Simulation summary

Crystal; Symmetry; System; Theory; Remark; Atomic volume [Å^3/atom]; expt.
LaAg₅Se₄; C2/m, #12; -; GGA-PBEsol; -; 23.3; -
Sc₂MnCuSi₄; Amm2, #38; -; GGA-PBEsol; -; 15.0; -
tetragonal Mo5Si3; I4/mcm; -; GGA-PBEsol; -; 14.1; volume 14.17 Å³/atom (diffraction)
Y₃Pd₂In₇; R-3m, #166; -; MACE-MPA-0 (machine-learned potential); -; 23.7; -
ordered W₀.₅Mo₀.₅PAs; Cm, #8; -; PET-OMat-S (machine-learned potential); -; 16.0; -
Mn₂CoIn; F-43m, #216; -; PET-OMat-S (machine-learned potential); -; 14.5; -
Nb₃NiO₈; Cm, #8; -; MACE-MPA-0 (machine-learned potential); -; 13.8; -
VNi₆Si; P4/mmm, #123; +0.8% uniaxial strain along [100]; r²SCAN; -; 10.7; -
Mg4La2AuAg; Amm2; Amm2 order with 44% unlike pairs; PET-OMat-S (machine-learned potential); -; 25.1; -
Sr3Ge2O7; I4/mmm; -; SevenNet-0 (machine-learned potential); -; 12.7; -
AgInSeTe; R3m, #160; -; GGA-PBEsol; -; 30.3; -
ordered In₀.₂Al₀.₈As₀.₈Sb₀.₂; I-4m2, #119; +2.4% biaxial strain in the (001) plane; r²SCAN; -; 25.7; -
Zr2TiRh3; Immm; +4.5% uniaxial strain along [001]; GGA-PBEsol; -; 17.0; -
Cr2MnFeO6; C2/c; -; PBE+U; -; 11.4; -
PbZnSeTe; P2/m, #10; -; GGA-PBEsol; -; 25.5; -
PdAu₂Fe₄; Cmmm, #65; -; EAM (force field); -; 13.5; -
SrZrFe₄Ge₄; C2/m, #12; no spin; GGA-PBEsol; -; 15.7; -
CuZr; R-3m, #166; -; EAM (force field); doubtful: it relaxed to a cell whose proportions differ from the given one's by over 8%; 17.2; -
CaSc₂In₄; I4/mmm, #139; -; r²SCAN+rVV10; -; 24.5; -
Lu₂Si₂O₇; C2/m, #12; at 4.5 GPa; HSE06; -; 12.3; Lu2Si2O7 (C2/m) at ambient pressure: volume 12.51 Å³/atom (293 K, diffraction)
Co2Al5; P63/mmc; +0.8% biaxial strain in the (11-20) plane; EAM (force field); doubtful: the cells may differ in a second way, such as a distortion that only some of them made, so their differences needn't come from the stated change; 13.4; unstrained Co2Al5 (P63/mmc): volume 13.67 Å³/atom (diffraction)
Na2HgSnSe4; I-42m; -; LDA; -; 23.6; -
PbSrAsBr; R3m, #160; -; rev-vdW-DF2; -; 32.3; -
AuCuO; P2₁/m, #11; +1% biaxial strain in the (100) plane; GGA-PBEsol; -; 14.8; -
TiCrIrZn; F-43m, #216; spins parallel; LDA; -; 13.3; -
TaNbN2; Pmma; -; GGA-PBEsol; -; 10.4; -
C₃₈H₂₂; P2₁/c, #14; -; rVV10; -; 10.3; volume 10.64 Å³/atom (173 K, diffraction)
C₄H₅N₃O₂; P1, #1; at 2 GPa; rVV10; doubtful: it relaxed to a cell whose proportions differ from the given one's by over 8%; 8.5; C4H5N3O2 (P1) at ambient pressure: volume 9.69 Å³/atom (105 K, diffraction)
Sb₂O₃; P2₁/c, #14; -; rev-vdW-DF2; -; 17.3; Sb2O3 (Fd-3m): volume 17.34 Å³/atom (diffraction)
Al₂Se₃; Pna2₁, #33; -; r²SCAN; -; 22.0; Al2Se3 (Cc): volume 24.63 Å³/atom (diffraction)
NaLiMgZrSe₄; P2/m, #10; -0.5% uniaxial strain along [100]; GGA-PBEsol; -; 21.3; -
NiAlPb; F-43m, #216; -; MACE-MPA-0 (machine-learned potential); -; 19.2; -